LiVC2O6 (R-3, #148) by vdW-DF-C09 -> density of states within about 0.2 eV of the Fermi level 0.529 states/eV per atom, spin polarisation near the Fermi level 100 %, largest spin moment on one atom 1.836 μB
Sc2InO (R-3m, #166) by HSE06 -> elastic Debye temperature 476.5 K
Sr3As2O4Te2 (R-3m) by rVV10 (remark: doubtful) -> electron effective mass 0.47 m_e
La2RhCuB2N2 (P-4m2) by r2SCAN -> bulk modulus 157 GPa
Ca2TaTiO6 (R3, #146), with the lattice vectors of Ca2TaPbO6 by PBEsol -> spin polarisation near the Fermi level 86.40 %, largest spin moment on one atom 0.599 μB
Sc3CoRh2Pt6 (C2/m, #12) by PBEsol -> density of states within about 0.4 eV of the Fermi level 0.859 states/eV per atom, spin polarisation near the Fermi level -18.09 %, largest spin moment on one atom 1.480 μB
TiNbSn2As2 (P4mm, #99), under biaxial strain of +3% in the (001) plane by LAK -> density of states within about 0.2 eV of the Fermi level 0.368 states/eV per atom
TiSnPt2S8 (C2/m, #12), uniaxial strain ε = +1.6% along [001] by HSEsol -> theoretical band gap 1.17 eV
Au2CdSnS4 (Pmn21) by HSE06 -> theoretical band gap 1.73 eV
V6C3O (R3, #146) by r2SCAN -> density 5.860 g/cm³, mean distance to the nearest neighbour 1.984 Å, lattice constant a 5.002 Å, lattice constant c 14.04 Å, mean distance from the O site to its 6 nearest neighbours 2.047 Å
AlBiSe (Pnma, #62) by LAK -> median energy of the optical transitions 3.922 eV
Mg2FeO4 (Cmmm, #65), ↑↑↓ by PBEsol (remark: doubtful: the smearing may have much effect on the result) -> energy relative to the parallel start -0.367 meV per Fe atom
SrReF6 (R-3m, #166) by PBEsol (remark: without LO-TO splitting) -> highest zone-center phonon 633 cm-1
Zr2MnS4 (Fd-3m, #227), NM calculation by LDA (remark: doubtful: it includes the strain energy of another functional's geometry) -> energy relative to the ferromagnetic start 783.9 meV per Mn atom
Cu2GeSe3 (Cmc21, #36) by revTPSS (remark: doubtful: it includes the strain energy of another functional's geometry) -> formation energy -0.13 eV/atom [measured: Cu2GeSe3 (Cc): formation enthalpy = -0.3 eV per atom (at 298 K, by electromotive force measurements)]
ordered Si0.5Sn0.5 (I-4, #82) by LMBJ -> theoretical smallest direct gap 1.181 eV
ZrTaGeSn (P3m1, #156) by r2SCAN -> density 9.119 g/cm³, mean distance to the nearest neighbour 2.687 Å, lattice constant a 3.779 Å, lattice constant c 27.30 Å, mean distance from the Ge site to its 6 nearest neighbours 2.622 Å
ordered In0.75Ga0.25Se0.75S0.25 (R3m, #160) by rev-vdW-DF2 (remark: doubtful: the gap is so narrow that the bands may be inverted) -> electron effective mass 0.06 m_e
alpha-TiPt, uniaxial strain ε = +4.5% along [010] by SG4 -> reflectance at 589 nm 49.92 %, refractive index at 589 nm 3.380, extinction coefficient at 589 nm 2.795, refractive index at 193 nm 1.421, extinction coefficient at 193 nm 2.500
FeCo3Ni4 (Immm, #71) by EAM (force field) -> volume 11.1 Å³/atom
TiFe3Al2 (P4/mmm, #123), under biaxial strain of -1.2% in the (001) plane by PET-OMat-S (machine-learned potential) -> energy relative to the unstrained cell 2.779 meV/atom, mean in-plane stress, positive in tension -3.092 GPa
Ca2Ag2ZnNi7 (Pm, #6) by r2SCAN -> mean distance from the Zn site to its 6 nearest neighbours 2.479 Å
Sr3Mn2O5 (Cmmm) by r2SCAN -> density of states within about 0.2 eV of the Fermi level 0.135 states/eV per atom, spin polarisation near the Fermi level 7.01 %, largest spin moment on one atom 3.444 μB
Al3B3N3SbP2 (P31m, #157), under biaxial strain of +0.75% in the (0001) plane by TASK -> theoretical band gap 1.36 eV